Calculations on half-Heusler DyNiSb with DFT-LDA yield an a-axis lattice constant of 6.191 Å. In the lab, it shows a = 6.298 Å (MgAgAs type (half-Heusler)).
Calculations on A15 Nb3Au with AM05 yield an a-axis lattice constant of 5.169 Å. When it is measured, a = 5.203 Å (W3O type (cP8), polycrystal, X-ray diffraction).
Calculations on α-AlH3 with rVV10 yield an a-axis lattice constant of 4.497 Å and a c lattice constant of 11.832 Å. Experiment gives it a = 4.449, c = 11.804 Å (powder).
Calculations on B11 Ba4 F1 O20 (#36) with AM05 yield an a-axis lattice constant of 18.949 Å, a b-axis length of 10.777 Å and a c lattice constant of 8.675 Å. In experiments on it, a = 18.811, b = 10.715, c = 8.603 Å (296 K, diffraction, on the paper's own axes).
Calculations on FeB-type YPt with BLYP yield an a-axis lattice constant of 7.254 Å, a b-axis length of 4.546 Å and a c lattice constant of 5.674 Å.
Calculations on Br5 Rb1 Sn2 (#140) with HSE06 hybrid DFT yield an a-axis lattice constant of 8.528 Å and a c lattice constant of 15.357 Å. In experiments on it, a = 8.433, c = 14.735 Å (tetragonal, (NH4)Pb2Br5 type, 295 K, neutron powder diffraction).
Calculations on Ho1 Ir2 (#227) with LAK yield an a-axis lattice constant of 7.576 Å. As measured, it has a = 7.49 Å (C15 Cu2Mg type).
Calculations on YbVO4 (I41/amd) with revPBE yield an a-axis lattice constant of 7.214 Å and a c lattice constant of 6.338 Å. In experiments on it, a = 7.04, c = 6.23 Å (diffraction).
Calculations on AgPd(IO3)3 (P-1) with DFT-LDA yield an a-axis lattice constant of 7.399 Å, a b-axis length of 7.710 Å, a c lattice constant of 7.989 Å, an angle between the b and c axes of 63.91 °, an interaxial angle β of 77.98 ° and a lattice angle γ of 83.30 °.
Calculations on δ-CsPbI3 with optB88-vdW yield an a-axis lattice constant of 10.480 Å, a b-axis length of 4.823 Å and a c lattice constant of 17.808 Å. When it is measured, a = 10.45, b = 4.796, c = 17.76 Å (295 K, diffraction, on the paper's own axes).
Calculations on alpha-KLuW2O8 with r2SCAN0 yield an a-axis lattice constant of 10.571 Å, a b-axis length of 10.215 Å, a c lattice constant of 7.447 Å and an interaxial angle β of 130.80 °. When KLuW2O8 (C2/c) is measured, a = 10.576, b = 10.214, c = 7.487 Å (single crystal, single-crystal X-ray diffraction, on the paper's own axes).
With HSE06 hybrid DFT, we obtain for rock-salt NbN an a-axis lattice constant of 4.379 Å. As measured, it has a = 4.388 Å (fcc).